DFT results

In the lab, Gd (P63/mmc) shows a C33 of 71.2 GPa (single crystal) and a C44 of 20.77 GPa (single crystal, 300 K). At the HSE06+D3 level, hcp Gd shows a C33 of 85.3 GPa, a C44 of 28.3 GPa and a C66 of 30.4 GPa.

At the RPBE level, Bi2Ge3O9 (#176) shows a bulk modulus K of 21 GPa.

Experiment gives Cr7C3 (Pnma) a = 4.526, b = 7.01, c = 12.142 Å (diffraction, on the paper's own axes). At the BEEF-vdW level, Cr7C3 (#62) shows a lattice parameter a of 4.504 Å, a lattice parameter b of 6.921 Å and a cell parameter along the c axis of 12.071 Å.

Measurements on TmPO4 (I41/amd) find a C44 of 67 GPa (zircon, earlier measurement) and a C66 of 16 GPa (zircon, earlier measurement). At the BEEF-vdW level, zircon-type TmPO4 shows a C33 of 365 GPa, a C44 of 77.9 GPa and a C66 of 21.4 GPa.

Experimentally, Ag2MoO4 (Fd-3m) has a volume of 14.45 Å³/atom (298 K, diffraction). According to GGA-PBE, beta-Ag2MoO4 has a volume of 15.0 Å3/atom.

When CuFeS2 (I-42d) is measured, the ordered moment is 3.8 μB (chalcopyrite, for Fe). According to HSEsol, CuFeS2 (#122) has a spin moment per Fe atom of 3.63 Bohr magnetons.

Experimentally, CrOCl (Pmmn) has a = 3.179 Å (on the paper's own axes). According to BEEF-vdW, CrOCl (Pmmn) has a lattice parameter a of 3.238 Å, a lattice parameter b of 3.901 Å and a cell parameter along the c axis of 8.158 Å.

When K3Cu3Th2S7 (Cmcm) is measured, the optical gap is 2.49 eV (at an unstated temperature, by optical spectroscopy). According to LC-ωPBE, K3Cu3Th2S7 (#63) (r2SCAN-optimized structure) has a calculated bandgap of 7.03 eV.